DFT results

* Ca1 Mg2 Pt9 (R-3m), neutral vacancy on the magnesium sublattice (V_Mg), cell size N_atoms = 36: r2SCAN average outward breathing displacement of the defect's nearest neighbours -0.081 Å, maximum displacement of a host atom from its unrelaxed position 0.573 Å
* Cd5 Se1 Te5 Zn1 (Cm), neutral copper interstitial (Cu_i), 36-atom cell, chemical potentials of the pure elements: r2SCAN ΔE_f 1.79 eV
* Ba1 Mg1 Pd1 Zn1 (R3m), calcium-for-magnesium substitution (Ca_Mg), 1 out of 8: r2SCAN D(E) averaged from about 0.4 eV below to about 0.4 eV above E_F 0.541 states/eV per atom
* Pb5 Se4 Te1 (001) surface (I4/mmm), 15.4 Å thick: PBEsol ionization potential (IP) 4.33 eV
* IrInO4 (I41md): optB88-vdW D(E) averaged from about 0.4 eV below to about 0.4 eV above E_F 0.554 states/eV per atom
* Cd1 Mg1 Te4 Zn2 (P3m1): LDA (remark: doubtful) mean electronic dielectric constant ε_∞ 8.304, zero-frequency electronic refractive index (directional average) 2.882
* Pd2 V1 (C2/m): optPBE-vdW D(E) averaged from about 0.4 eV below to about 0.4 eV above E_F 0.868 states/eV per atom
* Ga1 In1 S1 Se1 (P3m1), isolated sheet, 2 ML: r2SCAN+D3(BJ)-ATM calculated lowest direct band-gap energy E_dir 1.589 eV
* Hg2 Mg1 Se1 Te2 (010) surface (Cm), 6.8 Å thick: PBEsol+D3 (remark: doubtful: it includes the strain energy of another functional's geometry) surface energy 0.43 J m-2
* rock-salt BaPo (110) surface, 7.5 Å thick: HSE06 ionization potential (IP) 3.86 eV
* A15 Mo3Pt (Pm-3n), cobalt-for-platinum substitution (Co_Pt), 1 out of 8: PBEsol D(E) averaged from about 0.4 eV below to about 0.4 eV above E_F 1.024 states/eV per atom, spin polarisation in the vicinity of the Fermi level -4.16 %, net μ_spin per cell 1.222 Bohr magnetons, largest atomic spin magnetic moment 0.905 Bohr magnetons
* CaIr2Sn2 (P4/nmm): r2SCAN lattice parameter along the a axis 4.400 Å, cell parameter along the c axis 11.06 Å
* In2 S1 (R-3m), thallium-for-indium substitution (Tl_In) (3-fold site), 1 out of 16: r2SCAN lattice parameter along the a axis 3.971 Å, cell parameter along the c axis 33.93 Å, mean distance between the dopant and its 3 nearest neighbours 2.969 Å, lattice volume change on a per-atom basis 2.007 %
* Ge1 La2 Si1 Zn2 (C2/m): rev-vdW-DF2 D(E) averaged from about 0.4 eV below to about 0.4 eV above E_F 0.607 states/eV per atom
* Co2 Cu2 Fe1 Pt4 (Cm): EAM (force field) bulk modulus B_0 202 GPa
* Ti9Al4Ga2 (Cm): PET-OMat-S (machine-learned potential) heat of formation -0.32 eV per atom
* Hf1 S2 Se2 Zr1 (Cm), isolated sheet, 2 ML: vdW-DF3-opt2 ionization potential (IP) 6.02 eV
* Ge2 Ni1 Zr1 (P4/nmm), hafnium-for-zirconium substitution (Hf_Zr), 1 out of 8: PBEsol D(E) averaged from about 0.4 eV below to about 0.4 eV above E_F 0.631 states/eV per atom
* Cd1 Cl4 K2 (100) surface (C2/m), 11.5 Å thick: HISS EA 1.85 eV
* Hf1 P2 Y1 (R-3m): PBEsol lowest optical-branch frequency at the BZ center (negative for an imaginary mode) 128.9 1/cm
* TaWMo4P6 (P1): OFR2 D(E) averaged from about 0.4 eV below to about 0.4 eV above E_F 0.449 states/eV per atom
* Cs1 I3 K1 Na1 (C2/m): PBEsol conduction-band effective mass 0.31 m_e
* Al3 As4 In4 Sb3 (Imm2), neutral vacancy on the indium sublattice (V_In) (site 3 of 4), 28-atom cell, chemical potentials of the pure elements: SevenNet-l3i5 (machine-learned potential) ΔE_f 1.97 eV
* Cu1 Mo1 Nb2 (P4/mmm), hafnium-for-molybdenum substitution (Hf_Mo), 1 out of 8: r2SCAN lattice parameter along the a axis 3.280 Å, cell parameter along the c axis 5.963 Å, mean distance between the dopant and its 14 nearest neighbours 2.979 Å, lattice volume change on a per-atom basis 1.045 %
* SrAuP (I-4m2): r2SCAN+D3(BJ)-ATM D(E) averaged from about 0.4 eV below to about 0.4 eV above E_F 0.177 states/eV per atom
* Rh3 W2 Zn1 (P4/mmm), neutral vacancy on the zinc sublattice (V_Zn), 24-atom cell, chemical potentials of the pure elements: PBEsol ΔE_f 2.51 eV
* In1 Mg1 Sr3 (001) surface (Cmcm), 8.7 Å thick: LDA (remark: doubtful: it includes the strain energy of another functional's geometry) surface energy 0.68 J m-2
* CdZn5Te6 (P3m1), Sb substituting for Zn (site 4 of 5), 1 in 15: r2SCAN+D3(BJ)-ATM net μ_spin per cell 1 Bohr magnetons, largest atomic spin magnetic moment 0.356 Bohr magnetons
* Mo2 S1 Te3 (C2/m): HISS+SOC calculated E_g 0.99 eV
* Ge1 Rh2 (Pnma): PBEsol volume 13.7 Å³ per atom; vs measured: volume 13.73 Å³/atom (diffraction)
* Mo2V2Se7Te (Cm), neutral V interstitial, 24-atom cell: r2SCAN+rVV10 (remark: doubtful: the cells may differ in a second way, such as a distortion that only some of them made, so their differences needn't come from the stated change) D(E) averaged from about 0.4 eV below to about 0.4 eV above E_F 0.564 states/eV per atom, spin polarisation in the vicinity of the Fermi level 19.71 %, net μ_spin per cell 7.673 Bohr magnetons, largest atomic spin magnetic moment 2.492 Bohr magnetons
* Si4 Sn1 (C2/c), arsenic-for-silicon substitution (As_Si) (site 2 of 4), 1 out of 24: SevenNet-l3i5 (machine-learned potential) substitution energy E_sub 0.03 eV